DFT results

crystal  space group  system  method  remark  electron affinity [eV]  experimental value
(11-20)-oriented ordered Mg0.5Hg0.5Te surface  R3m  4.6 Å film  DFT-PBEsol  -  3.52  -
(11-20)-oriented Ba2Ag2PBi surface  P-6m2  9.4 Å film  DFT-PBEsol  -  3.08  -
(0 0 1)-oriented TiO2 surface  Pnma  9.0 Å film  DFT-PBE  -  3.93  TiO2 (phase not stated): electron affinity 4.2 eV (approximate, solar cell photoanode)
SnGe2  P-3m1  (10-11) surface, 10.3 Å film, hydrogen-capped  PBEsol+D3(BJ)  -  4.31  -
ordered In0.5Ga0.5Se0.5Te0.5  R3m  free-standing 2D crystal, 4 layers  HSE06@PBE  doubtful  4.98  -
(1 1 0)-oriented Si2CGe surface  I-42d  3.5 Å film  DFT (r2SCAN)  -  4.25  -
AsP  -  (11-20) film, about 9 Å thick  hybrid DFT (HSE06)  -  4.68  -
wurtzite InSb  P63mc  (11-20) surface, 4.6 Å film  hybrid DFT (HSE06)  -  3.42  InSb (zincblende, F-43m): electron affinity 4.6 eV (300 K)
(0 1 0)-oriented SnGeSb2Te5 surface  Cm  12.2 Å film  r2SCAN+rVV10  -  4.02  -
Pb3CdTe4  R-3m  (11-20) surface, 4.5 Å film  DFT-PBEsol  -  3.79  -
WSeTe  P63mc  free-standing 2D crystal, 2 layers  hybrid DFT (HSE06)  doubtful  4.41  -
wurtzite CdS  P63mc  (10-10) surface, 3.6 Å film  DFT-PBEsol  -  3.77  CdS (P63mc): electron affinity 4.8 eV (single crystal, photoemission)